Computed values

YZnIn$_{5}$ (space group P4/mmm) by r2SCAN → formation energy per atom -0.26 eV/atom
ZrTiV$_{2}$N$_{2}$ (space group Pm) by r2SCAN-L → electronic density of states near the Fermi level (within about 0.2 eV) 0.544 states/eV per atom
V3RuN (space group Pm-3m) by PBEsol → formation energy per atom -0.64 eV/atom
Sc$_{4}$MgZn$_{3}$Sn$_{4}$ (space group Imm2) by r2SCAN (remark: without LO-TO splitting) → highest optical phonon frequency at Γ 319 1/cm
ScRh$_{3}$ (space group Pm$\bar{3}$m), keeping the TaRh$_{3}$ lattice by WC → electronic density of states near the Fermi level (within about 0.2 eV) 0.901 states/eV per atom, mean carrier speed at the Fermi energy 4.067 10⁵ m/s
Mg5SSeTe3 (space group #160) by PBEsol → volume per atom 29.5 Å³ per atom
Y6WO12 (space group R-3), +2.4% uniaxial strain along [0001], other dimensions held by HSE06 → mean distance to the closest neighbouring atom 2.095 Å, minimum distance from W to its nearest neighbors 1.934 Å, maximum first-shell W–neighbour separation r$_{max}$ 1.934 Å
L12 TaCo$_{3}$ (space group Pm$\bar{3}$m) by PBEsol → volume per atom 11.6 Å³ per atom [experiment: volume 12.36 Å³/atom (diffraction)]
InGa4As5 (space group I-4m2), on the lattice of InGa4P5 by PBEsol → computed VBM–CBM gap 0.90 eV [experiment: Ga0.8In0.2As (alloy, F-43m): band gap 1.13 eV (film, 300 K, direct, epitaxial single crystal on (100) GaAs, n = 1e17 to 1e18 cm-3, electroreflectance)]
AgAlSTe (space group I2$_{1}$2$_{1}$2$_{1}$) by MACE-MPA-0 (machine-learned potential) → volume per atom 26.6 Å³ per atom
MgCd$_{2}$HgSe$_{4}$ (space group P3m1) by r2SCAN-L → formation energy per atom -0.74 eV/atom
CaMgVI$_{6}$ (space group P312) by LDA → magnetic moment per atom 0.33 μB/atom
SnSiO$_{4}$ (space group Cmmm) by HISS → computed VBM–CBM gap 5.42 eV
Sc$_{4}$Au$_{6}$CuPd (space group I4mm) by PBEsol (remark: without LO-TO splitting) → highest optical phonon frequency at Γ 253 1/cm
TiSn$_{2}$S$_{3}$Se$_{3}$ (space group R3) by r2SCAN → computed lowest direct band-gap energy E$_{dir}$ 0.761 eV
PdTeSe (space group P21/c) by r2SCAN+rVV10 → volume per atom 22.7 Å³ per atom